{"formula": "orthorhombic zinc germanium nitride", "sg": "Pna2₁, no. 33", "case": "uniaxial strain ε = +2% along [001]", "xc": "r2SCAN", "distance from germanium to the furthest atom in its first coordination sphere [Å]": 1.882, "average Poisson strain [%]": -0.395}
{"formula": "CS2", "sg": "Pnma", "xc": "r2SCAN+D3(BJ)", "ΔH_f [eV/atom]": 0.2}
{"formula": "Ba₄AsO₆", "sg": "R3̄c, no. 167", "xc": "HSE06", "bulk elastic modulus [GPa]": 62}
{"formula": "Pb₃SnIn₂Fe₆", "sg": "Imm2, no. 44", "case": "P = 3 GPa", "xc": "r2SCAN+rVV10", "remark": "not the ground state", "volume per atom [A^3/atom]": 18}
{"formula": "Ni₄FeRu", "sg": "Pmmm, no. 47", "xc": "MS-PBEl", "total magnetic moment per atom [Bohr magnetons per atom]": 0.8}
{"formula": "Sn₃AuBa", "sg": "I4mm, no. 107", "case": "(001) in-plane biaxial strain of -1%", "expt.": "unstrained Sn3AuBa (I4mm): a = 4.997, c = 11.111 Å (293 K, diffraction)", "xc": "r2SCAN", "cell length a [Å]": 5.009, "c [Å]": 11.29, "volumetric mass density [g/cm^3]": 8.096, "mean nearest-neighbour (NN) spacing [Å]": 2.952, "minimum first-shell coordination distance d_min of Ba [Å]": 3.717, "distance from barium to the furthest atom in its first coordination sphere [Å]": 4.516}
{"formula": "Mn₆O", "sg": "P3̄1m, no. 162", "xc": "vdW-DF-cx", "ΔH_f [eV/atom]": -0.3}
{"formula": "Ti₄C₂PSe", "sg": "P6̄m2, no. 187", "xc": "MACE-MPA-0 (machine-learned potential)", "bulk elastic modulus [GPa]": 175}
{"formula": "vanadium dioxide (VO₂)", "sg": "Cmcm, no. 63", "xc": "PBEsol", "density of electronic states g(E) within roughly 0.4 eV on either side of the Fermi level [states/eV per atom]": 0.434, "degree of spin polarisation around E_F [%]": 84.59, "highest spin moment of any atom [μ_B]": 1.569}
{"formula": "Mo2Fe3Co", "sg": "P63/mmc", "xc": "MACE-MPA-0 (machine-learned potential)", "elastic stiffness coefficient c44 [GPa]": 78.47, "ν_VRH": 0.301, "longitudinal acoustic velocity (polycrystalline average) [km s⁻¹]": 5.866, "shear sound speed (polycrystalline) [km s⁻¹]": 3.132, "Debye temperature from elastic constants [K]": 451.9}
{"formula": "Zn3SeTe2", "sg": "C222", "case": "-0.75% biaxial strain in the (001) plane", "xc": "HSE06", "theoretical min. direct gap [eV]": 1.375, "orientationally averaged effective hole mass (harmonic average) [m_e]": 0.327, "strain energy per atom [meV atom⁻¹]": 0.938, "mean in-plane stress σ_∥ (positive = tensile) [GPa]": -0.729}
{"formula": "GeI₃F", "sg": "Pnma, no. 62", "case": "P = 4.5 GPa", "xc": "PBE0", "theoretical band-gap energy [eV]": 3.3}
{"formula": "ZrNiSi2", "sg": "Pmn21", "xc": "optB86b-vdW", "remark": "doubtful: it includes the strain energy of another functional's geometry", "ΔH_f [eV/atom]": -0.6}
{"formula": "Ta4ReTe10", "sg": "Cm", "xc": "r2SCAN-L", "theoretical band-gap energy [eV]": 0.0}
{"formula": "Cu₄TaHf₃", "sg": "P4/mmm, no. 123", "xc": "MACE-MPA-0 (machine-learned potential)", "elastic stiffness coefficient c44 [GPa]": 69.54, "ν_VRH": 0.382}
{"formula": "SnMnTl₂Te₄", "sg": "I4̄2m, no. 121", "case": "(001) in-plane biaxial strain of -1%", "xc": "HSE06", "theoretical band-gap energy [eV]": 1.0}